[rSCAN] trimanganese silicide [Fm-3m, cubic], [111] axis strained uniaxially by -0.5%: density of states within about 0.2 eV of the Fermi level = 0.479 states/eV per atom, mean Fermi velocity = 2.788 10⁵ m/s, spin polarisation near the Fermi level = -71.36 %, largest spin moment on one atom = 1.722 μB; vs lab value: unstrained Mn3Si (Fm-3m): ordered moment 0.19 μB (single crystal, for Mn, single-crystal neutron diffraction)
[DFT (r2SCAN)] Hf2TiPd2Ni2Sb4 [Pm, monoclinic]: lattice constant a = 6.762 Å, lattice constant b = 4.086 Å, lattice constant c = 7.613 Å, density = 9.649 g/cm³, mean distance to the nearest neighbour = 2.604 Å, β of the conventional cell = 90.11 °
[DFT (r2SCAN)] intermetallic Nb8Ga [I4/mmm, tetragonal]: energy of formation = -0.1 eV/atom
[DFT (r2SCAN)] β-tin elemental silicon: volume = 15 Å³/atom; vs lab value: Si (Fd-3m): volume 20.02 Å³/atom (298 K, diffraction)
[WC] cesium palladium selenide (Cs2PdSe2) [Immm, orthorhombic]: hole mass (harmonic mean over directions) = 1.024 m_e
[optPBE-vdW] intermetallic La2Ir3CuIn4 [P-4m2, tetragonal]: computed band gap = 0.0 eV
[hybrid DFT (HSE06)] La2AsTe [P63/mmc, hexagonal]: volume = 32 Å³/atom
[DFT (r2SCAN)] intermetallic In6GaBi [P4/mmm, tetragonal], ε_biax = +3% in the (100) plane, all other strains zero: mean distance to the nearest neighbour = 3.300 Å, shortest distance from Ga to its first shell of neighbours = 3.244 Å, longest distance from Ga to its first shell of neighbours = 3.483 Å
[TM] intermetallic Co9ZnGa2 [P4/mmm, tetragonal]: largest spin moment on one atom = 1.570 μB
[DFT (LDA)] intermetallic CaLiGa3 [I-4m2, tetragonal], [100] axis strained uniaxially by -3%: density of states within about 0.2 eV of the Fermi level = 0.347 states/eV per atom, energy relative to the unstrained cell = 4.278 meV/atom, uniaxial stress, positive in tension = -2.265 GPa
[DFT-PBEsol] RbPbIBr2 [Cmc21, orthorhombic] (remark: doubtful): hole mass (harmonic mean over directions) = 0.694 m_e
[DFT (r2SCAN)] intermetallic Rh3Ni [R-3m, rhombohedral], using the Co3Ni cell parameters: density of states within about 0.2 eV of the Fermi level = 1.022 states/eV per atom, mean Fermi velocity = 5.213 10⁵ m/s, spin polarisation near the Fermi level = -14.76 %, largest spin moment on one atom = 0.437 μB